Crystal	Space group	Case	observed	Method	Result
HI3K4	#123	at the lattice parameters of K4HBr3	-	DFT (PBEsol)	elastic stiffness constant C33 66.19 GPa; elastic stiffness constant C44 2.41 GPa
AgCdN	P-6m2	-	-	DFT-LDA	elastic stiffness constant C33 291.1 GPa; elastic stiffness constant C44 15.97 GPa
SSeTi	#156	at the lattice parameters of SnSSe	-	PBE+D3(BJ)	elastic stiffness constant C33 7.69 GPa; elastic stiffness constant C44 8.08 GPa
C4Si	#166	-	-	DFT (PBEsol)	elastic stiffness constant C33 830.2 GPa; elastic stiffness constant C44 245.6 GPa; Poisson's ratio (Hill) 0.153; empirical-model Hv 40.96 GPa; longitudinal sound speed in the polycrystalline material 14.04 km/s; isotropic aggregate VS 8.985 km/s
hexagonal CdSe	-	-	C33 83.6 GPa (hexagonal, single crystal, constant electric field), C44 13.17 GPa (hexagonal, single crystal, constant electric field), Poisson's ratio 0.37, longitudinal speed of sound 3.63 km/s, transverse speed of sound 1.54 km/s (300 K), Debye temperature 180 K	DFT (PBE)	elastic stiffness constant C33 73.34 GPa; elastic stiffness constant C44 12.72 GPa; Poisson's ratio (Hill) 0.354; longitudinal sound speed in the polycrystalline material 3.483 km/s; isotropic aggregate VS 1.657 km/s; ΘD (elastic) 178.9 K
Ni2P2Th	#129	-	-	DFT (PBEsol)	elastic stiffness constant C33 277.8 GPa; elastic stiffness constant C44 102.5 GPa; Poisson's ratio (Hill) 0.305; longitudinal sound speed in the polycrystalline material 5.544 km/s; isotropic aggregate VS 2.938 km/s; ΘD (elastic) 398.9 K
Al2InP3	#156	-	-	DFT (PBE)	elastic stiffness constant C33 147.6 GPa; elastic stiffness constant C44 35.75 GPa; Poisson's ratio (Hill) 0.269; empirical-model Hv 6.144 GPa; longitudinal sound speed in the polycrystalline material 6.335 km/s; isotropic aggregate VS 3.563 km/s
Cl2N2NbSc	#187	-	-	rev-vdW-DF2	elastic stiffness constant C33 39.69 GPa; elastic stiffness constant C44 14.09 GPa
rutile O2Ti	-	-	C33 480 GPa (rutile, 298 K), C44 125 GPa (rutile, single crystal, 293 K), Poisson's ratio 0.28 (296 K, purity 99.6%, sample density 4.01 g/cm3), longitudinal speed of sound 9.253 km/s (rutile, single crystal, 298 K, Hill average from single-crystal constants, ultrasonic pulse), transverse speed of sound 5.14 km/s (rutile, polycrystal), Debye temperature 760 K (rutile)	DFT (PBE)	elastic stiffness constant C33 473.5 GPa; elastic stiffness constant C44 115.4 GPa; Poisson's ratio (Hill) 0.276; longitudinal sound speed in the polycrystalline material 9.233 km/s; isotropic aggregate VS 5.134 km/s; ΘD (elastic) 773.6 K
Cu2GaInO4	#164	-	-	DFT-LDA	elastic stiffness constant C33 437.5 GPa; elastic stiffness constant C44 22.99 GPa; Poisson's ratio (Hill) 0.368; longitudinal sound speed in the polycrystalline material 5.786 km/s; isotropic aggregate VS 2.641 km/s; ΘD (elastic) 386.4 K
stishovite (O2Si)	-	-	C33 762 GPa (single crystal, Brillouin scattering), C44 252 GPa (stishovite (rutile structure), 298 K), Poisson's ratio 0.204 (ultrasonic sound velocities), longitudinal speed of sound 11.92 km/s (stishovite, 300 K), transverse speed of sound 6.898 km/s (stishovite, 298 K, ultrasonic pulse), Debye temperature 1152 K (stishovite, 298 K)	DFT (PBEsol)	elastic stiffness constant C33 716.2 GPa; elastic stiffness constant C44 241.5 GPa; Poisson's ratio (Hill) 0.210; longitudinal sound speed in the polycrystalline material 11.68 km/s; isotropic aggregate VS 7.073 km/s; ΘD (elastic) 1170 K
MgGeN2	P3m1	-	-	DFT (PBEsol)	elastic stiffness constant C33 279.4 GPa; elastic stiffness constant C44 54.96 GPa; Poisson's ratio (Hill) 0.280; longitudinal sound speed in the polycrystalline material 7.358 km/s; isotropic aggregate VS 4.069 km/s; ΘD (elastic) 590.0 K
wurtzite CdTe	-	from an initial WZ structure	CdTe (F-43m): Poisson's ratio 0.4, longitudinal speed of sound 3.08 km/s, Debye temperature 162.7 K (single crystal, from elastic constants); CdTe (zincblende, F-43m): transverse speed of sound 1.7 km/s (300 K)	DFT-LDA	elastic stiffness constant C33 78.54 GPa; elastic stiffness constant C44 12.25 GPa; Poisson's ratio (Hill) 0.355; longitudinal sound speed in the polycrystalline material 3.308 km/s; isotropic aggregate VS 1.568 km/s; ΘD (elastic) 163.5 K
WTa3	P4/mmm	-	-	DFT (PBEsol)	elastic stiffness constant C33 326.3 GPa; elastic stiffness constant C44 72.01 GPa; Poisson's ratio (Hill) 0.358; longitudinal sound speed in the polycrystalline material 4.328 km/s; isotropic aggregate VS 2.037 km/s; ΘD (elastic) 265.2 K
ordered Sn0.5Ge0.25Si0.25	#115	-	-	DFT-LDA	elastic stiffness constant C33 99.63 GPa; elastic stiffness constant C44 49.63 GPa; Poisson's ratio (Hill) 0.228; empirical-model Hv 6.071 GPa; longitudinal sound speed in the polycrystalline material 4.646 km/s; isotropic aggregate VS 2.757 km/s
B2Mo	#194	-	-	DFT (PBEsol)	elastic stiffness constant C33 703.4 GPa; elastic stiffness constant C44 234.1 GPa
BInPSb	#160	-	-	r2SCAN meta-GGA	elastic stiffness constant C33 189.2 GPa; elastic stiffness constant C44 40.46 GPa; Poisson's ratio (Hill) 0.235; empirical-model Hv 7.470 GPa; longitudinal sound speed in the polycrystalline material 5.204 km/s; isotropic aggregate VS 3.063 km/s
Ge2S3Sn	#156	-	-	DFT-LDA	elastic stiffness constant C33 60.65 GPa; elastic stiffness constant C44 46.56 GPa; Poisson's ratio (Hill) 0.256; longitudinal sound speed in the polycrystalline material 4.432 km/s; isotropic aggregate VS 2.540 km/s; ΘD (elastic) 307.9 K
A-type Y2O3	P-3m1	-	-	DFT (PBEsol)	elastic stiffness constant C33 181.5 GPa; elastic stiffness constant C44 87.21 GPa
Ga4TeSe3	P3m1	-	-	DFT-LDA	elastic stiffness constant C33 34.41 GPa; elastic stiffness constant C44 7.92 GPa
CoMnSb2V2	#160	-	-	r2SCAN meta-GGA	elastic stiffness constant C33 253.6 GPa; elastic stiffness constant C44 80.10 GPa
1T-HfSe2	#164	-	-	rev-vdW-DF2	elastic stiffness constant C33 38.79 GPa; elastic stiffness constant C44 11.54 GPa; Poisson's ratio (Hill) 0.216
C5NbSi4	#119	-	-	GFN1-xTB (tight binding)	elastic stiffness constant C33 275.0 GPa; elastic stiffness constant C44 94.69 GPa
WZ AlAs	-	-	AlAs (F-43m): Poisson's ratio 0.27, Knoop hardness 5 GPa, longitudinal speed of sound 5.7 km/s (approximate, derived from GaAs/AlAs superlattice line frequencies with elastic model, along growth axis, Raman folded acoustic phonons)	DFT-LDA	elastic stiffness constant C33 154.9 GPa; elastic stiffness constant C44 34.00 GPa; Poisson's ratio (Hill) 0.265; empirical-model Hv 6.276 GPa; longitudinal sound speed in the polycrystalline material 5.853 km/s; isotropic aggregate VS 3.311 km/s